Calculated properties

SnLaNaI3Br3 (space group P3)
functional: DFT (PBE)
magnetic moment: 0.00 μB per atom

ReO2F (space group Cmmm)
functional: r²SCAN+rVV10
density: 6.99 g/cm³
energy above competing phases: 89 meV/atom
cohesive energy: 5.49 eV/atom
states at Fermi level: 0.13 per eV per atom

AlLu2 (space group P6_3/mmc)
functional: r²SCAN+rVV10
density: 8.80 g/cm³
energy above competing phases: 7 meV/atom
cohesive energy: 4.63 eV/atom
states at Fermi level: 0.82 per eV per atom

In5IrSr (space group P4/mmm)
functional: DFT (r2SCAN)
volume: 24.5 Å³ per atom

Sn4O(PO4)2 (space group I-4)
functional: hybrid DFT (HSE06)
theoretical band gap: 3.15 eV

Nb3Ta2 (space group I4/mmm)
functional: DFT (r2SCAN)
share of sunlight that a flat surface absorbs: 31 %
plasmonic quality −ε1/ε2 at 633 nm: 0.21
reflectance at 633 nm: 50 %
share of daylight that a film 10 nm thick passes: 29 %

PtCeBa2O6 (space group Fm-3m)
functional: DFT (r2SCAN)
volume: 15.0 Å³ per atom
lab value: volume = 14.86 Å³/atom (diffraction)

TlCuTiTe3 (space group P21/m)
functional: DFT (r2SCAN)
magnetic moment: 0.00 μB per atom

BePbGeO4 (space group R3)
functional: r²SCAN, of the electrons alone, at long wavelengths
refractive index: 1.917
birefringence: 0.007

ErNb3C4 (space group R-3m)
functional: DFT (r2SCAN)
density: 8.51 g/cm³
energy above competing phases: -2 meV/atom
states at Fermi level: 0.30 per eV per atom

PtCa2 (space group Fm-3m)
functional: r²SCAN+rVV10
formation energy: -0.76 eV per atom

GaInN2 (space group Pna2_1)
functional: DFT (r2SCAN)
volume: 13.3 Å³ per atom